When Ga4AlAs3Sb2 [R3m, No. 160] is calculated with PET-MAD-S 1.6 (machine-learned potential), the bulk modulus is 59 GPa. We ran r2SCAN on Cd4Hg2Se4TeS [Cm, No. 8] and found that its mean distance from Te to its 4 nearest neighbours is 2.794 Å and its mean distance from S to its 4 nearest neighbours is 2.594 Å. We ran HSEsol on NaLiCuPS4 [I-4] (remark: doubtful: the cell and its end members may not have kept one structure) and found that its energy of mixing from Na2CuPS4 and Li2CuPS4 in the I-4 structure is -16.27 meV/atom. We ran r2SCAN+D4 on AlGaSSe2 [Cc, No. 9] (remark: doubtful: it includes the strain energy of another functional's geometry) and found that its formation energy is -0.88 eV/atom. When zinc blende ZnS (+0.8% biaxial strain in the (110) plane) is calculated with r2SCAN (remark: without LO-TO splitting), the highest zone-center phonon frequency is 269 cm-1. As measured, unstrained ZnS (F-43m) has a highest zone-centre phonon of 278 cm⁻¹ (at 16 K, by Raman scattering). When NaH3N3C3O3Cl [R3m, No. 160] (-1.5% biaxial strain in the (0001) plane) is calculated with r2SCAN, the energy relative to the unstrained cell is 1.238 meV/atom and the mean in-plane stress, positive in tension is -0.993 GPa. We ran r2SCAN on Ta5Cr [C2/m, No. 12] (-1% uniaxial strain along [001]) and found that its density of states within about 0.2 eV of the Fermi level is 1.146 states/eV per atom, its energy relative to the unstrained cell is 1.016 meV/atom and its uniaxial stress, positive in tension is -1.854 GPa. We ran evGW0@r2SCAN on InAlPAs [Pmm2] (-0.75% uniaxial strain along [001]) and found that its calculated smallest direct gap is 1.749 eV. We ran HISS on MgZn3S2Se2 [R-3m, No. 166] and found that its calculated smallest direct gap is 1.250 eV. When MgPt2In [Pmm2, No. 25] is calculated with HSE06, the volume is 16.7 Å³/atom. We ran PBEsol on CrMoPd8 [P4/m, No. 83] (remark: not the ground state) and found that its density of states within about 0.2 eV of the Fermi level is 0.900 states/eV per atom, its spin polarisation near the Fermi level is 14.20 %, its shear modulus (Hill average) is 83.04 GPa, its Young's modulus (Hill average) is 219.6 GPa, its elastic constant C11 is 301.1 GPa and its elastic constant C12 is 143.7 GPa. We ran PBEsol on RbSnSb [P3m1, No. 156] and found that its lowest optical phonon at the zone centre (negative if imaginary) is 61.67 cm⁻¹. When barium oxide (BaO) [P42/mnm, No. 136] is calculated with WC, the volume is 26.0 Å³/atom. When Mo2PtCu [Pmm2, No. 25] is calculated with SevenNet-0 (machine-learned potential), the volume is 14.6 Å³/atom. When Mg2Zn3STe4 [R3m, No. 160] (+0.5% biaxial strain in the (11-20) plane) is calculated with r2SCAN (remark: without LO-TO splitting), the highest zone-center phonon frequency is 357 cm-1. We ran r2SCAN on GaAlAs2 [C2/m, No. 12] and found that its density is 4.376 g/cm³, its mean distance to the nearest neighbour is 2.463 Å, its lattice constant a is 13.58 Å, its lattice constant b is 4.019 Å, its lattice constant c is 6.958 Å and its β of the conventional cell is 99.85 °.